Task: estimate the r²SCAN+D3(BJ) result for CdSSe4 (Pmn21, no. 31) (-1.6% [100] uniaxial strain).
Answer: computed lowest direct bandgap 0.889 eV

Task: estimate the PBE result for CoGePtSi (Pm, no. 6).
Answer: enthalpy of formation -0.49 eV atom⁻¹

Q: What does PBEsol give for tetragonal H2Zr?
A: The elastic tensor component C13 is 114.7 GPa, the elastic tensor component C33 is 156.4 GPa, the elastic tensor component C44 is 34.66 GPa, the VRH Poisson's ratio is 0.391, the longitudinal wave velocity of the polycrystalline aggregate is 5.666 km/s and the aggregate shear-wave velocity V_S is 2.396 km/s.

Q: What does PET-OMat-S (machine-learned potential) give for CoNi3Si8 (P4/mmm, no. 123) (strained +2.25% in shear between [110] and [001])?
A: The strain energy E_s is 1.296 meV atom⁻¹ and the shearing stress (τ) is 1.347 GPa.

Q: What does PBE give for Pb2ZrGeN4 (Cm) (at 20 GPa)?
A: The computed lowest direct bandgap is 1.865 eV.

Q: What does PBE give for Er4FeGe (P4/mcc, no. 124)?
A: The enthalpy of formation is -0.28 eV atom⁻¹.

Task: estimate the SevenNet-0 (machine-learned potential) result for Ge7Sn (P3m1, no. 156) (under biaxial strain of -1.5% in the (0001) plane).
Answer: strain energy E_s 1.952 meV atom⁻¹ and average in-plane normal stress (+ tensile, − compressive) -0.828 GPa

Q: What does PBE+D3(BJ) give for Hg3S2Te (C2, no. 5) (P1 ordered phase, 27% dissimilar pairs)?
A: The length of lattice vector a is 7.414 Å, the cell parameter along the b axis is 4.385 Å, the cell length c is 9.711 Å, the theoretical density is 8.361 g/cm³ and the average nearest-neighbor distance is 2.472 Å.

Q: What does HSEsol give for Pt3S4Se2 (P-3m1, no. 164) (lattice parameters set to Ge3S4Se2 values)?
A: The computed E_gap is 1.46 eV.

Task: estimate the PET-MAD-S 1.6 (machine-learned potential) result for MgO5Zr2 (Cmcm, no. 63) (pressure: 5 GPa).
Answer: volume per atom 13.0 Å^3/atom

Q: What does PBE give for CGa2Mn6N (P4/mmm, no. 123) (-1.5% [001] uniaxial strain)?
A: The electronic DOS in a window of about ±0.2 eV centered on the Fermi energy is 0.747 states/eV per atom, the near-E_F spin polarization is -37.22 %, the highest spin moment of any atom is 1.318 Bohr magnetons, the strain energy E_s is 3.209 meV atom⁻¹ and the axial stress under uniaxial loading (tensile positive) is -6.538 GPa.

Task: estimate the r2SCAN result for Ga4AlAs5 (Imm2) (+1.5% uniaxial strain along [010]).
Answer: computed lowest direct bandgap 1.136 eV
As measured, Al0.2Ga0.8As (alloy, F-43m) has a band gap of 1.76 eV (film, low temperature, -400 mV bias, photocurrent onset).

Task: estimate the PET-OMAD-S (machine-learned potential) result for Hf2Zr3TiN6 (P3m1).
Answer: Hill shear modulus 141.3 GPa, Young's modulus (Voigt–Reuss–Hill average) 356.4 GPa, elastic tensor component C11 425.3 GPa, elastic tensor component C12 136.9 GPa, elastic tensor component C13 186.3 GPa and elastic tensor component C33 373.0 GPa

Task: estimate the rev-vdW-DF2 result for AgCu2In (F-43m, no. 216).
Answer: enthalpy of formation 0.07 eV atom⁻¹

Task: estimate the LDA result for ScInAlN3 (P3m1).
Answer: elastic tensor component C33 459.1 GPa, elastic tensor component C44 119.2 GPa, VRH Poisson's ratio 0.252, longitudinal wave velocity of the polycrystalline aggregate 8.198 km/s, aggregate shear-wave velocity V_S 4.721 km/s and Debye temperature (elastic) 713.5 K

Task: estimate the PBE result for MnFe2 (Fmmm).
Answer: volume per atom 11.3 Å^3/atom

Task: estimate the PBEsol result for In2N5Sc3 (R-3m, no. 166) (under biaxial strain of -1.2% in the (0001) plane).
Answer: perpendicular strain ε_⊥ along the (0001) normal 0.664 %

Task: estimate the PBEsol result for AlLiO2 (I41/amd, no. 141).
Answer: computed lowest direct bandgap 6.260 eV

Q: What does PBE+U give for Co4Mn3NaO12 (Im-3, no. 204)?
A: The length of lattice vector a is 7.292 Å.

Task: estimate the MACE-MPA-0+D3(BJ) (machine-learned potential) result for BrClN2Zr2 (Pmm2, no. 25).
Answer: volume per atom 20.6 Å^3/atom

Q: What does MACE-MPA-0 (machine-learned potential) give for AsIn4P2Sb (P-4m2, no. 115) (pressure: 2 GPa)?
A: The volume per atom is 28.6 Å^3/atom.

Task: estimate the LAK result for Hg2P2Pb (Cmcm, no. 63) (remark: doubtful: it includes the strain energy of another functional's geometry).
Answer: enthalpy of formation 0.30 eV atom⁻¹

Task: estimate the PBE+D3(BJ) result for AsGaIn2P2 (P3m1, no. 156).
Answer: volume per atom 24.9 Å^3/atom

Q: What does PW91 give for CdTe2Zn (P-4m2, no. 115)?
A: The volume per atom is 32.8 Å^3/atom.

Task: estimate the PBE result for CoCuNiPt (Pmmm, no. 47) ((100) plane strained biaxially by +1.5%, remaining dimensions unchanged).
Answer: electronic density of states at the Fermi level N(E_F) 1.268 states/eV per atom, average Fermi velocity 2.593 10⁵ m/s, near-E_F spin polarization -66.95 % and highest spin moment of any atom 1.822 Bohr magnetons

Task: estimate the MACE-MPA-0 (machine-learned potential) result for ilmenite-type MgO3Sn.
Answer: volume per atom 11.7 Å^3/atom

Task: estimate the SevenNet-0 (machine-learned potential) result for ScAlO3 (R3m).
Answer: Hill shear modulus 88.55 GPa, Young's modulus (Voigt–Reuss–Hill average) 229.8 GPa, elastic tensor component C11 290.4 GPa, elastic tensor component C12 145.9 GPa, elastic tensor component C13 132.7 GPa and elastic tensor component C33 296.5 GPa
Experiment gives ScAlO3 (perovskite, Pnma) a shear modulus of 140 GPa (isotropic aggregate).

Q: What does PET-MAD-S 1.6 (machine-learned potential) give for wurtzite HgS (-1.2% [11-20] uniaxial strain) (remark: without LO-TO splitting)?
A: The ω_max(Γ) is 281 cm-1.
In the lab, unstrained HgS (P3121) shows a highest zone-centre phonon of 342 cm⁻¹ (Raman and infrared spectroscopy).

Q: What does r2SCAN give for Co6HfSi6Zr2 (C2/m, no. 12)?
A: The volume per atom is 13.2 Å^3/atom.

Q: What does r²SCAN+D3(BJ)-ATM+SOC give for AuCuTe2 (R-3m, no. 166)?
A: The computed E_gap is 0.00 eV.

Q: What does PBE give for alpha-MnTe (P63/mmc) (-1% uniaxial strain along [1-100])?
A: The magnetic moment per atom is 0.00 Bohr magnetons per atom.

Task: estimate the PBEsol result for CuMgO2 (P-6m2, no. 187) (P3m1 ordered phase, 50% dissimilar pairs).
Answer: electronic DOS in a window of about ±0.4 eV centered on the Fermi energy 0.418 states/eV per atom and total energy minus that of the P3m1 configuration in which 25% of pairs are unlike -90.65 meV atom⁻¹